DFT results

Task: estimate the MS2 result for Tl3Na2RbI6 (No. 12) (remark: doubtful: it includes the strain energy of another functional's geometry).
Answer: E_f -1.1 eV per atom

Task: estimate the rigid-ion Morse (force field) result for Sr5BaO6 (No. 12).
Answer: K0 72 GPa

Q: What does PBEsol give for PtPdMnO6 (No. 163) (spin-restricted) (remark: doubtful: it includes the strain energy of another functional's geometry)?
A: The energy relative to the FM-initialized state is 1433 meV per Mn atom.

Task: estimate the HSE06 result for TaNb6 (I4/mmm).
Answer: cell volume per atom 18 Å^3/atom

Q: What does vdW-DF3-opt1 give for CaPdCuGa2 (I-4m2) (at 2.5 GPa)?
A: The electronic density of states near the Fermi level (within about 0.2 eV) is 0.485 states/eV per atom.

Q: What does r²SCAN give for MoPt2 (Immm) (at 4 GPa)?
A: The longest Mo bond length in the first coordination shell is 2.783 Å and the volumetric strain is -1.310 %.

Task: estimate the rev-vdW-DF2 result for FeAcSrO4 (No. 107) (FM configuration).
Answer: electronic density of states near the Fermi level (within about 0.4 eV) 0.360 states/eV per atom, spin polarization near the Fermi level -41.76 % and largest single-site spin moment (m_max) 2.955 μ_B

Q: What does PBEsol give for Cr4InTe8 (F-43m) (spins tetrahedral)?
A: The mean nearest-neighbour distance is 2.695 Å.

Task: estimate the PBEsol result for Sn2CdNiU2 (No. 187).
Answer: magnetic moment 0.8 μB per atom

Q: What does HLE17 give for SnAu2SrSe4 (No. 23)?
A: The calculated lowest direct bandgap is 1.261 eV.

Q: What does CHGNet 0.3.0 (machine-learned potential) give for scandium phosphide (ScP) (No. 187) (uniaxial strain ∥ [11-20]: -3%)?
A: The cell volume per atom is 20 Å^3/atom.
Measurements on unstrained ScP (Fm-3m) find a volume of 18.74 Å³/atom (diffraction).

Task: estimate the r²SCAN result for CsClF6 (No. 148).
Answer: cell volume per atom 17 Å^3/atom

Q: What does MACE-MPA-0 (machine-learned potential) give for Cd2Zn4Ru (No. 139)?
A: The E_f is 0.0 eV per atom.

Q: What does r2SCAN+rVV10 give for BiMg5Ga2 (No. 139) (+1.6% (001) biaxial strain, out-of-plane dimension fixed)?
A: The electronic density of states near the Fermi level (within about 0.2 eV) is 0.381 states/eV per atom.

Task: estimate the HSE06 result for VAuF6 (No. 148) (uniaxial strain ∥ [0001]: +1%).
Answer: cell volume per atom 16 Å^3/atom

Q: What does HSE06+D3 give for HSbS2 (No. 12)?
A: The calculated lowest direct bandgap is 2.288 eV.

Q: What does PET-MAD-S 1.6 (machine-learned potential) give for Ag3VS3Te (R3m)?
A: The cell volume per atom is 28 Å^3/atom.

Q: What does PET-OMat-S (machine-learned potential) give for TiNi (No. 157)?
A: The cell volume per atom is 14 Å^3/atom.
In experiments on TiNi (P21/m), the volume is 13.69 Å³/atom (diffraction).

Q: What does r²SCAN give for Co2Ni5SiGe3 (No. 156) (shear strain of +1.8% between the [1-100] and [11-20] directions)?
A: The electronic density of states near the Fermi level (within about 0.4 eV) is 0.640 states/eV per atom, the E_strain is 0.748 meV per atom and the shearing stress (τ) is 1.104 GPa.

Task: estimate the r²SCAN result for orthorhombic AgCNS.
Answer: cell volume per atom 20 Å^3/atom
In experiments on AgCNS (Pnnm), the volume is 20.16 Å³/atom (diffraction).

Q: What does r²SCAN give for NiIr8MoTa2 (No. 156)?
A: The E_f is -0.1 eV per atom.

Q: What does r2SCAN+D3(BJ)-ATM give for Sn3TaSSe7 (No. 156)?
A: The E_f is -0.5 eV per atom.

Task: estimate the PBEsol+SOC result for Ag3Ni4 (No. 139).
Answer: electronic density of states near the Fermi level (within about 0.2 eV) 1.201 states/eV per atom, largest single-site spin moment (m_max) 0.528 μ_B and maximum absolute local orbital moment 0.059 μ_B

Q: What does r2SCAN+D3(BJ) give for Nb3TiS4Se4 (No. 156)?
A: The spin polarization near the Fermi level is -37.53 % and the largest single-site spin moment (m_max) is 0.542 μ_B.

Q: What does PBEsol give for Bi2VAlO6 (P4/mmm)?
A: The cell volume per atom is 11 Å^3/atom.

Task: estimate the revTPSS result for PtPd2Y3Li3Si3 (No. 44) (remark: doubtful).
Answer: mh* (harmonic average over directions) 0.270 m₀

Q: What does r²SCAN give for SnPbMg2Se4 (No. 25)?
A: The cell volume per atom is 25 Å^3/atom.

Q: What does rVV10 give for C14H12F4Br2N2 (No. 14) (remark: without LO-TO splitting)?
A: The top zone-centre optical mode is 3065 cm⁻¹.

Task: estimate the PBEsol result for Ni12Pt3Fe (No. 123) (under an applied pressure of 2 GPa).
Answer: electronic density of states near the Fermi level (within about 0.4 eV) 1.349 states/eV per atom, spin polarization near the Fermi level -47.86 % and largest single-site spin moment (m_max) 2.812 μ_B

Task: estimate the PET-OMat-S (machine-learned potential) result for Pt6Ca2Si (No. 12).
Answer: E_f -0.8 eV per atom

Task: estimate the PET-OMat-S (machine-learned potential) result for ScLiK2Br6 (No. 87) (-0.75% biaxial strain parallel to (001)).
Answer: cell volume per atom 30 Å^3/atom

Task: estimate the r²SCAN result for RhIr2Nb (No. 63) (remark: doubtful: it includes the strain energy of another functional's geometry).
Answer: E_f -0.7 eV per atom